Computed values

IrRh₂Co₂Ni₃ [Fmmm] by PBEsol -> ΔHf 0.05 eV per atom
HfZr₆N₇ [R3̄m] by r2SCAN -> lattice constant a 3.232 Å, lattice parameter c 55.65 Å, ρ 8.151 g cm⁻³, average nearest-neighbor distance 2.280 Å, shortest Hf–X distance (X in the first shell) 2.247 Å, largest Hf–ligand distance in the first coordination shell 2.247 Å
Mn₆BSi₂ [P6̄2m], spin-restricted by PBEsol (remark: doubtful: two programs disagree under PBEsol) -> spectral reflectance at 589 nm 58.63 %, k (589 nm) 3.578
SiGe₁₁ [C222] by PBEsol (remark: doubtful: the gap is so narrow that the bands may be inverted) -> me* 0.01 mₑ
AlGaS₃ [Pmm2], cell parameters taken from AlGaSe₃ by HSE03 -> calculated energy gap 2.41 eV
CsTaSb₂O₈ [C2/m], cell parameters taken from CsTaAs₂O₈ by PBEsol -> median optical transition energy 6.950 eV
LiVPtZn [F4̄3m] by LAK -> ΔHf -0.45 eV per atom
C₁₀H₂₄N₂NiO₆ [C2] by r2SCAN+rVV10 -> lattice constant a 9.603 Å, lattice parameter c 12.78 Å, ρ 1.486 g cm⁻³, average nearest-neighbor distance 1.113 Å, conventional-cell β 110.7 degrees, shortest Ni–X distance (X in the first shell) 2.051 Å; vs lab value: a = 9.85, b = 6.428, c = 13.097 Å (single crystal, 150 K, single-crystal X-ray diffraction, on the paper's own axes)
CsTiSe₂ [C2/c] by B3LYP -> calculated energy gap 2.14 eV
K₂CN₂ [C2/m] by LAK -> me* 0.67 mₑ
Cu4As6N12O [I-43m], at 12 GPa by MS1 -> net spin moment 0.17 Bohr magnetons per atom
TiMnFePt [Pmmm], +1.2% uniaxial deformation along [001] by PBEsol -> calculated energy gap 0.00 eV
ordered MgSe₀.₅Te₀.₅ [Cm], Cm atomic arrangement by HSE06 -> energy relative to the P3m1 ordering -3.390 meV atom⁻¹
Ti₅Co₄Al [P4/mmm], biaxially strained by -2% in the (110) plane by PBEsol -> lattice constant a 2.876 Å, lattice parameter c 15.80 Å, ρ 6.382 g cm⁻³, average nearest-neighbor distance 2.509 Å, shortest Al–X distance (X in the first shell) 2.772 Å, largest Al–ligand distance in the first coordination shell 2.876 Å
SrFeBi₂O₆ [R3], ↑↑↓ by sX-LDA (remark: doubtful: the k-mesh, or the interpolation on it, may be too coarse) -> energy relative to the FM-initialized state -2.511 meV per Fe atom
MnPb₄ [Fmmm], biaxially strained by -2% in the (001) plane by PBEsol (remark: not the ground state) -> net spin moment 0.00 Bohr magnetons per atom